Calculated properties

formula & space group & system & theory & remark & result & experimental value \\
\hline
CdIn$_{4}$As$_{4}$Se & R3m, rhombohedral & using the CdIn$_{4}$As$_{4}$S cell parameters & GGA-PBE & - & mean distance to the closest neighbouring atom 2.643 Å; mean distance between the selenium site and the 4 closest atoms 2.687 Å & - \\
zirconium silicate (ZrSiO$_{4}$) & Pmma, orthorhombic & - & SCAN & - & calculated E$_{gap}$ 4.6 eV & ZrSiO4 (phase not stated): band gap = 6.5 eV (approximate) \\
In$_{7}$GaP$_{6}$As$_{2}$ & Pm, monoclinic & - & MACE-MPA-0+D3(BJ) (machine-learned potential) & - & formation energy -0.2 eV atom⁻¹ & - \\
MoCrSi$_{2}$ & P2$_{1}$, monoclinic & - & r²SCAN & - & a 4.721 Å; lattice constant b 4.733 Å; c-axis lattice parameter 4.722 Å; ρ$_{calc}$ 6.426 g/cm^3; mean distance to the closest neighbouring atom 2.363 Å; conventional unit cell angle β 90.72 deg & - \\
Mo$_{3}$Si$_{5}$C$_{8}$ & P3m1, trigonal & +2% biaxial strain in (10-10), no Poisson relaxation & LDA & - & mean density of states in a window of roughly ±0.4 eV centred on E$_{F}$ 0.402 states/eV per atom; strain energy per atom 13.83 meV atom⁻¹; ⟨σ$_{∥}$⟩ (tension positive) 10.28 GPa & - \\
CdMnSeTe & R3m, rhombohedral & +2% [0001] uniaxial strain, lateral dimensions fixed & PBE+U & not the ground state & magnetization M 1.2 μ_B/atom & - \\
ordered InP$_{0.4}$As$_{0.6}$ & R3m, rhombohedral & -0.75% biaxial strain parallel to (11-20) & GFN1-xTB (tight binding) & - & strain energy per atom 0.800 meV atom⁻¹; ⟨σ$_{∥}$⟩ (tension positive) -0.626 GPa & - \\
ordered GeS$_{0.5}$Se$_{0.5}$ & Pmn2$_{1}$, orthorhombic & [100]–[001] shear strain: +3.6% & LDA & - & calculated minimum direct band gap 1.050 eV & unstrained GeS0.5Se0.5 (alloy, Pnma): smallest direct gap = 1.38 eV (polarised absorption and photoreflectance) \\
MgZn$_{2}$O$_{3}$ & Cmc2$_{1}$, orthorhombic & +2% biaxial strain parallel to (010) & GGA-PBE & doubtful & orientationally averaged effective hole mass (harmonic average) 0.768 m_0 & - \\
MnFe$_{3}$Co$_{2}$Ni$_{2}$ & Fmmm, orthorhombic & - & GGA-PBE & - & volume 12 A^3/atom & - \\
W$_{2}$TiMoSe$_{8}$ & Pmm2, orthorhombic & - & rev-vdW-DF2 & - & mean density of states in a window of roughly ±0.4 eV centred on E$_{F}$ 0.321 states/eV per atom & - \\
CdZnSnO$_{4}$ & Imma, orthorhombic & -1.6% biaxial strain parallel to (010) & PET-MAD-S 1.6 (machine-learned potential) & - & strain energy per atom 4.791 meV atom⁻¹; ⟨σ$_{∥}$⟩ (tension positive) -3.805 GPa & - \\
TaNbO5 & Pmc21 & -2.25% biaxial strain in the (001) plane, other dimensions held & GGA-PBE & doubtful: a control may not isolate what it is meant to, or may not be quite as described & average electron effective mass 0.74 m_0 & - \\
orthorhombic perovskite rubidium niobate & - & +1.2% uniaxial strain parallel to [001] & PBE0 & - & calculated E$_{gap}$ 4.4 eV & - \\
ordered W$_{0.5}$Mo$_{0.5}$O$_{2}$ & Cmmm, orthorhombic & - & MACE-MPA-0 (machine-learned potential) & doubtful: it relaxed to a cell whose proportions differ from the given one's by over 8% & Hill shear modulus 69.43 GPa; isotropic Young's modulus in the Voigt–Reuss–Hill (VRH) scheme 187.2 GPa; ν (Hill average) 0.348; polycrystalline longitudinal sound velocity 6.269 km s⁻¹; polycrystalline shear wave velocity 3.028 km s⁻¹; θ$_{D}$ from the mean sound velocity 435.9 K & - \\
NaMgBi & P4/nmm & - & revTPSS & doubtful: the gap is so narrow that the bands may be inverted & average electron effective mass 0.03 m_0 & - \\
Pb3CdSSe3 & R3m & -2% biaxial strain in the (0001) plane & HSE06 & - & calculated minimum direct band gap 0.942 eV & - \\
monoclinic KO$_{3}$Cl & P2$_{1}$/m, monoclinic & - & GGA-PBEsol & - & ε(0) 5 & static permittivity = 5.1 (293 K) \\
PbAl$_{2}$HfO$_{6}$ & R32, rhombohedral & using the BaAl$_{2}$HfO$_{6}$ cell parameters & GGA-PBEsol & - & mean distance to the closest neighbouring atom 1.993 Å; mean distance between the lead site and the 12 closest atoms 2.710 Å & - \\
Bi$_{3}$Se$_{4}$Br & C2/m, monoclinic & +1.6% uniaxial strain parallel to [010] & SevenNet-l3i5+D3(BJ) (machine-learned potential) & - & strain energy per atom 1.028 meV atom⁻¹; axial stress under uniaxial loading (tensile positive) 0.727 GPa & - \\
NaTi$_{2}$CSb & P4/mmm, tetragonal & - & MACE-MPA-0 (machine-learned potential) & - & Hill shear modulus 41.69 GPa; isotropic Young's modulus in the Voigt–Reuss–Hill (VRH) scheme 107.4 GPa & - \\
Bi2S3 & - & sheet, +6% uniaxial strain along a shortest lattice vector, other dimensions held & PBE+D3 & doubtful & orientationally averaged effective hole mass (harmonic average) 0.813 m_0 & - \\
D03 Ni$_{3}$Sb & - & - & MACE-MPA-0 (machine-learned potential) & - & volume 13 A^3/atom & Ni3Sb (Pmmn): volume = 13.02 Å³/atom (diffraction) \\
AuCuAl$_{2}$ & P-3m1, trigonal & - & PET-OMAD-S (machine-learned potential) & - & volume 17 A^3/atom & - \\